{"formula": "RuPS", "sg": "P2₁/c", "xc": "DFT (r2SCAN)", "net magnetization [μB per atom]": 0.00}
{"formula": "cubic ZrBaO₃", "case": "(100)-oriented surface", "xc": "r2SCAN+rVV10", "remark": "from the mean of two faces 1.6 eV apart", "electron affinity (semilocal DFT) [eV]": 1.12, "ionization potential (semilocal DFT) [eV]": 4.86}
{"formula": "Cd₅Se₄S", "sg": "R3m", "xc": "G0W0 with spin-orbit coupling", "calculated Eg [eV]": 1.61}
{"formula": "Fe₃GeTe₂", "sg": "P6₃/mmc", "observed": "saturation moment per atom = 0.7391 μB (2 K, vibrating-sample magnetometry)", "xc": "DFT (r2SCAN)", "remark": "the magnetic order is undecided", "net magnetization [μB per atom]": 1.18}
{"formula": "Sc₅PS₄", "sg": "Immm", "xc": "DFT (r2SCAN)", "incompressibility [GPa]": 105}
{"formula": "Mg3As2", "sg": "Ia-3", "xc": "r2SCAN+rVV10", "net magnetization [μB per atom]": 0.00}
{"formula": "molybdenum iron silicide (Mo₂Fe₃Si)", "sg": "P6₃/mmc", "xc": "DFT (r2SCAN)", "net magnetization [μB per atom]": 1.23}
{"formula": "Ru5Si3", "sg": "Pbam", "xc": "DFT (PBEsol)", "E_f [eV atom⁻¹]": -0.49}
{"formula": "FeNi₂SbO₆", "sg": "R3", "case": "neutral oxygen vacancy (V_O), O-rich regime", "xc": "r2SCAN+U", "energy of formation [eV]": 3.78}
{"formula": "Ta-Cr compound Ta₂Cr", "sg": "I4/mmm", "xc": "DFT-LDA", "density [g/cm3]": 15.20, "energy relative to competing phases [meV per atom]": 52, "total DOS at the Fermi energy [per eV per atom]": 1.11}
{"formula": "rubidium mercury antimonide (RbHgSb)", "sg": "P6₃/mmc", "xc": "r2SCAN+rVV10", "net magnetization [μB per atom]": 0.00}
{"formula": "Ni2Ga2Ge", "sg": "P-3m1", "xc": "DFT (r2SCAN)", "density [g/cm3]": 7.99, "energy relative to competing phases [meV per atom]": 51, "atomization energy per atom [eV atom⁻¹]": 4.08, "total DOS at the Fermi energy [per eV per atom]": 0.27}
{"formula": "PdSbTe", "sg": "P213", "case": "(100) surface", "xc": "RPA, on RPBE's structures", "H adsorption energy (RPA) [eV]": 0.27}
{"formula": "Cu2CdSiS4", "sg": "Pmn21", "case": "interstitial F", "xc": "r2SCAN, against HSE06's band edges", "depth of the donor charge transition level from the CBM [eV]": 2.06, "acceptor ionization energy [eV]": 0.28, "ionisation energy of the defect's deepest level with respect to the closer band edge [eV]": 0.28}
{"formula": "cobalt nickel silicide (CoNi₃Si₄)", "sg": "Pm", "case": "titanium dissolved at low concentration", "xc": "DFT (r2SCAN)", "solution energy of Ti [eV]": 0.31, "E_sol(Ti) at the solubility limit [eV]": 2.18, "Ti impurity relaxation volume Ω_rel [Å3]": 3.5}
{"formula": "Cr₂NdSi₂C", "sg": "P4/mmm", "xc": "DFT (r2SCAN)", "E_f [eV atom⁻¹]": -0.43}